When Na2AgTlF6 (R3) (external pressure of 5 GPa) is calculated with GGA-PBEsol, the computed minimum direct band gap is 0.758 eV.
We ran MS1 on HfZr2S3Se3 (R3) and found that its computed minimum direct band gap is 1.589 eV.
We ran LDA (VWN) on LiLuO2 (I4_1/amd) (-0.75% (110) biaxial strain) and found that its computed minimum direct band gap is 3.828 eV.
We ran HSE on CaS2O7 (P-1) and found that its computed minimum direct band gap is 7.652 eV.
When Ba2SrHf3O9 (P4/mmm) is calculated with r²SCAN, the computed minimum direct band gap is 4.474 eV.
When Si2H7NS (Cc) (+1.5% equibiaxial strain in (001), other strain components zero) is calculated with HSE, the computed minimum direct band gap is 4.077 eV.
We ran HSE on Sn2ZnO3 (P2_1/m) and found that its computed minimum direct band gap is 1.358 eV.
When Ba6SnO8 (Fm-3m) is calculated with SCAN0, the computed minimum direct band gap is 3.684 eV.
In experiments on AgGaSe2 (I-42d) at ambient pressure, the band gap is 1.8 eV. When chalcopyrite AGSe (external pressure of 1 GPa) is calculated with GGA-PBEsol, the computed minimum direct band gap is 0.268 eV.
When CsHgGaF6 (P312) is calculated with GGA-PBEsol, the computed minimum direct band gap is 3.260 eV.
In experiments on Sr3V2O8 (R-3m), the band gap is 3.75 eV (powder, UV-vis diffuse reflectance). When palmierite-type strontium orthovanadate is calculated with r²SCAN, the computed minimum direct band gap is 4.199 eV.
We ran GGA-PBEsol on corundum-type Mg4Ta2O9 (P-3c1) (+2% (11-20) biaxial strain) and found that its computed minimum direct band gap is 4.235 eV.
When Ca5B3O9F (Cm) (sheared by +6.75% between the [100] and [010] axes) is calculated with DFT-LDA, the computed minimum direct band gap is 4.167 eV.
We ran HSEsol on Sb4Se2S3 (C2/c) and found that its computed minimum direct band gap is 0.967 eV and its 50th-percentile optical transition energy is 3.849 eV.
When ordered Y2Hf1.5Zr1.5O9 (Cm) (external pressure of 2.5 GPa) is calculated with MS2, the computed minimum direct band gap is 3.232 eV.
When C6H4BBrO2 (C2/c) (-2.25% equibiaxial strain in (001), other strain components zero) is calculated with DD-r2SCANH, the computed minimum direct band gap is 6.404 eV.
We ran TASK on ordered Mg0.25Zn0.75S0.25Te0.75 (Amm2) (uniaxial [100] strain of +1%) and found that its computed minimum direct band gap is 1.809 eV.
Experimentally, PbS (rocksalt, Fm-3m) has a smallest direct gap of 0.41 eV (300 K, direct). When PbS (Amm2) is calculated with HSE, the computed minimum direct band gap is 1.235 eV.
We ran HSE06+D3(BJ) on ZnAs2F12 (P-1) (at 3 GPa) and found that its computed minimum direct band gap is 7.085 eV.
We ran HSE on RbK2Ag3C6 (C2/m) and found that its computed minimum direct band gap is 3.752 eV and its reciprocal of the direction-averaged inverse hole effective mass is 1.047 mₑ.
We ran HSE06+D3(BJ) on SnAu2Cl8 (P-1) and found that its computed minimum direct band gap is 1.516 eV.
We ran r2SCAN+D3(BJ) on C4H6 (C2/m) and found that its computed minimum direct band gap is 5.367 eV.
Measurements on unstrained In2O3 (cubic bixbyite, Ia-3) find a band gap of 2.7 eV (single crystal, photoemission). When indium(III) oxide (In2O3) (Cmc2_1) (-3% (001) biaxial strain) is calculated with r²SCAN, the computed minimum direct band gap is 1.735 eV.
We ran LAK on ordered In0.2Al0.8P0.2Sb0.8 (R3m) and found that its computed minimum direct band gap is 0.231 eV.
We ran PBEsol+D3(BJ) on NaClF (I4/mmm) (+0.8% (110) biaxial strain) and found that its computed minimum direct band gap is 1.997 eV.
We ran HSE on ordered Cd0.375Zn0.625S0.75Te0.25 (P3m1) and found that its computed minimum direct band gap is 1.176 eV and its reciprocal of the direction-averaged inverse hole effective mass is 0.340 mₑ.
When LaY5Sc2O12 (P1) is calculated with HSE, the computed minimum direct band gap is 6.066 eV and the 50th-percentile optical transition energy is 10.32 eV.
When MgZn5O6 (C222) (+1.6% (010) biaxial strain) is calculated with WC, the computed minimum direct band gap is 0.913 eV.
When niobium diselenide (NbSe2) (I4_1/a) is calculated with B1WC (remark: doubtful), the computed minimum direct band gap is 0.676 eV.
When a sheet of ZrSe2 is calculated with HSE, the computed minimum direct band gap is 1.936 eV.
When C5H5NTe3 (P-1) (-1.2% (001) biaxial strain) is calculated with r2SCAN+D3(BJ), the computed minimum direct band gap is 0.525 eV.
We ran HSE12s on Hf2SnS4Se2 (P3m1) (external pressure of 2 GPa) and found that its computed minimum direct band gap is 2.030 eV.